Calculated properties

[mBEEF] ZnCd5Te2S2Se2 (Cm, #8): theoretical band gap = 0.98 eV
[hybrid DFT (HSE06)] AlB2N3 (P-4m2), at 4.5 GPa: theoretical band gap = 3.52 eV
[BEEF-vdW] ZnInMgSr (R3m, #160), constrained to the SrMgAgZn lattice: theoretical band gap = 0.00 eV
[PBEsol+D3(BJ)] BaSe3 (P-421m): theoretical band gap = 0.83 eV [expt.: band gap = 1.6 eV (powder, optical absorption edge)]
[r²SCAN0] Y2OS2 (Ibam, #72): theoretical band gap = 2.74 eV
[vdW-DF] Pd3NbMg2 (P4/mmm, #123): theoretical band gap = 0.00 eV
[PBEsol+DMFT] Co2Sn3 (P-3m1), on the lattice of Co2In3: theoretical band gap = 0.00 eV
[optB88-vdW] GaIn2N3 (P-3m1, #164), (0001)-plane biaxial strain: +1%: theoretical band gap = 0.27 eV
[HSE12] Cu2Pt2Ba (I4/mmm, #139): theoretical band gap = 0.00 eV
[hybrid DFT (HSE06)] Tl3CuSb2Te2 (P-4m2, #115), constrained to the CuIn3Sb2Te2 lattice: theoretical band gap = 0.00 eV
[hybrid DFT (HSE06)] Li2CaSr3 (P4/mmm, #123): theoretical band gap = 0.00 eV
[HISS] NbTaP4 (P1, #1): theoretical band gap = 0.00 eV
[PBEsol+SOC] Ca2SrS3 (P-3m1, #164): theoretical band gap = 2.26 eV
[hybrid DFT (HSE06)] Li3RuLa2 (R-3m, #166), constrained to the La2RuZn3 lattice: theoretical band gap = 0.00 eV
[hybrid DFT (HSE06)] Hf6CO2 (P-31m, #162): theoretical band gap = 0.00 eV
[hybrid DFT (HSE06)] AgY2F8 (C2/m, #12): theoretical band gap = 0.00 eV